According to r2SCAN, intermetallic Au₆CdZn₃ in P2₁/m has a density of 14.87 g cm⁻³, a decomposition energy (negative if stable) of 8 meV atom⁻¹, an atomization energy per atom of 2.80 eV atom⁻¹ and a DOS at EF of 0.25 per eV per atom.

At the RPBE level, the (010) surface of La3Bi2Te in Immm shows an adsorption energy of intact H₂O (RPBE) of -0.50 eV.

According to r²SCANh, CaSnO₃ (calcium tin oxide) in Pnma has a mean atomic volume of 12.3 Å³ per atom. Measurements on CaSnO3 (Pnma) find a volume of 12.42 Å³/atom (diffraction).

At the r²SCAN+rVV10 level, Mg₃Pd₄Si (magnesium palladium silicide) in I4/mmm shows a mean atomic volume of 14.9 Å³ per atom.

According to r²SCANh, ScMoO₄ (scandium molybdenum oxide) in Pbcn has a computed E_gap of 1.12 eV.

According to r2SCAN, the (010) surface of RbNbO3 in P-1 has an ionization potential of 3.97 eV.

At the HSE06 level, CaMg₁₄CrO₁₆ (calcium magnesium chromium oxide) in Pmmm shows a computed E_gap of 2.10 eV.

At the r²SCANh level, Sr₇PbTa₁₆O₄₈ (strontium lead tantalum oxide) in Cm shows a mean atomic volume of 13.1 Å³ per atom.

According to the study of doping limits (r²SCAN+rVV10, against HSE06's band edges), Na₂KBN₂ in I4/mmm has an n-type doping limit below the conduction band minimum of 0.21 eV, an EF − EV at the p-type doping limit of 0.56 eV and a max(n-type doping limit below CBM, p-type doping limit above VBM) of 0.56 eV.

At the HSE06 level, GaOF in P41212 shows a static εr of 7.0.

At the r2SCAN level, intermetallic TiNiIr₂(212) in P4/mmm (spin-unpolarized) shows a work function Φ of 4.67 eV.

According to r2SCAN, Ti₄Al₃C₆ (titanium aluminum carbide) in P6₃/mmc has a heat of formation of -0.65 eV atom⁻¹.

At the r2SCAN level, the (100) surface of Y6Bi17TiO36 in P1 shows a γ_surf of 0.47 J/m^2.

According to r2SCAN, HfMoAl in Amm2 has a heat of formation of -0.35 eV atom⁻¹.

According to r²SCAN+rVV10, a (110) slab of Hg₂CdS₃ (mercury cadmium sulfide) in Cc has a γ_surf of 0.51 J/m^2.

At the r2SCAN level, a (011̄8) slab of SrHf₃N₄ (strontium hafnium nitride) in R3̄m shows a γ_surf of 1.26 J/m^2.

According to r2SCAN, MnFeAl in Pmmm has a total magnetic moment per atom of 1.85 μ_B/atom.

According to r²SCAN+U, scaled to measurement, Mg₄ZnO₅ (magnesium zinc oxide) in C2/m has a Mn²⁺ emission energy (r2SCAN+U) of 1.67 eV.

According to r2SCAN, Cs₈CaMg₃(SeO₄)₈·24H₂O in P1̄ has a heat of formation of -1.29 eV atom⁻¹.

According to r2SCAN, intermetallic LaAu₄Zn₂ in I4/mmm has a density of 13.19 g cm⁻³, a decomposition energy (negative if stable) of -5 meV atom⁻¹, an atomization energy per atom of 3.51 eV atom⁻¹ and a DOS at EF of 0.41 per eV per atom.

According to r2SCAN, Ni10SnP3 in P-3m1 has a mean atomic volume of 11.4 Å³ per atom. As measured, Ni10SnP3 (P-3m1) has a volume of 11.68 Å³/atom (diffraction).

At the r²SCAN+rVV10 level, Na₈SnSb₄ (sodium tin antimonide) in Fd3̄m shows a computed E_gap of 0.46 eV.

At the r2SCAN level, AgTiF₆ (silver titanium fluoride) in P1̄ shows a total magnetic moment per atom of 0.00 μ_B/atom.

According to HSE06, In₃CuSb₂Te₂ in P4̄m2 (temperature: 300) has a HSE06 BTE lattice thermal conductivity κL in the best-conducting direction at room temperature of 7.76 W m-1 K-1, an average isotopically pure lattice thermal conductivity at room temperature (BTE, HSE06) of 6.98 W m-1 K-1, a HSE06-BTE ratio of four-phonon to total scattering for heat-conducting modes at room temperature of 17.6 %, a HSE06 BTE mean free path Λ50 at 50% thermal conductivity accumulation at room temperature of 102.0 nm, a HSE06 lattice thermal conductivity in the a direction at room temperature from the phonon BTE of 7.76 W m-1 K-1 and a lattice thermal conductivity κb at room temperature from HSE06 BTE calculations of 7.76 W m-1 K-1.